Simulation summary

Task: estimate the MS2 result for Ba2AsVN4 (space group P4mm) (on the lattice of Ba2SbVN4).
Answer: computed Eg 0.0 eV

Q: What does DFT (r2SCAN) give for LaTiNO₂ (space group No. 24) (biaxial ε∥ = +3%, (001) plane)?
A: The lattice parameter a is 5.784 Å, the unit-cell edge length b is 5.800 Å, the lattice constant c is 7.639 Å, the mass density is 6.033 g/cm3, the mean nearest-neighbour (NN) spacing is 2.117 Å and the minimum distance from N to its nearest neighbors is 1.972 Å.

Q: What does DFT (PBEsol) give for Al₂NbVO₈ (space group No. 51) (biaxial ε∥ = +1.2%, (001) plane)?
A: The average volume per atom is 12 Å3/atom.

Task: estimate the HSE06+D3(BJ) result for ScBiSb₂S₃Te₃ (space group No. 6) (remark: doubtful).
Answer: absorption edge at α = 10 μm⁻¹ 1.685 eV

Q: What does MS1 give for PtNb₂Se₆ (space group No. 12)?
A: The density of states N(E) averaged over approximately EF ± 0.2 eV is 0.507 states/eV per atom.

Task: estimate the DFT (r2SCAN) result for orthorhombic CsPbBr3 (space group Pnma) (-2% uniaxial strain along [001]).
Answer: lattice parameter a 9.942 Å, unit-cell edge length b 4.626 Å, lattice constant c 16.60 Å, mass density 5.043 g/cm3, mean nearest-neighbour (NN) spacing 3.114 Å and minimum distance from Pb to its nearest neighbors 2.861 Å
Experiment gives CsPbBr3 (perovskite, Pnma) a = 5.874 Å (on the paper's own axes). Experiment gives unstrained CsPbBr3 (orthorhombic, Pnma) a density of 4.87 g/cm³ (300 K).

Q: What does SevenNet-0 (machine-learned potential) give for MnAu3Cu (space group C2/c) (remark: doubtful: it relaxed to a cell whose proportions differ from the given one's by over 8%)?
A: The ΔHf is -0.1 eV/atom.

Q: What does DFT (PBEsol) give for Mn₂Ge (space group No. 194)?
A: The lattice parameter a is 4.112 Å, the lattice constant c is 4.979 Å, the mass density is 8.315 g/cm3, the mean nearest-neighbour (NN) spacing is 2.412 Å, the minimum distance from Mn to its nearest neighbors is 2.374 Å and the d_max from Mn to its first coordination shell is 2.680 Å.

Task: estimate the DFT (PBEsol) result for PbHgSe₂ (space group No. 62).
Answer: computed minimum direct energy gap 0.578 eV

Q: What does DFT (r2SCAN) give for Ta₅NbMo₆ (space group No. 71) ((100) plane strained biaxially by -4.5%, remaining dimensions unchanged)?
A: The density of states N(E) averaged over approximately EF ± 0.4 eV is 0.581 states/eV per atom, the energy relative to the unstrained structure is 129.0 meV/atom and the ⟨σ∥⟩ (tension positive) is -30.54 GPa.

Task: estimate the hybrid DFT (HSE06) result for FeCl₂ (iron dichloride) (space group No. 166).
Answer: net magnetic moment μ 1.3 μB per atom
In the lab, it shows a saturation moment per atom of 1.467 μB (single crystal, in a saturating field, 4.2 K, saturation magnetisation above the metamagnetic transition).

Q: What does DFT (r2SCAN) give for Ga₃B₂SbN₃As₃ (space group No. 157) (pressurized to 4.5 GPa)?
A: The density of states N(E) averaged over approximately EF ± 0.4 eV is 0.195 states/eV per atom.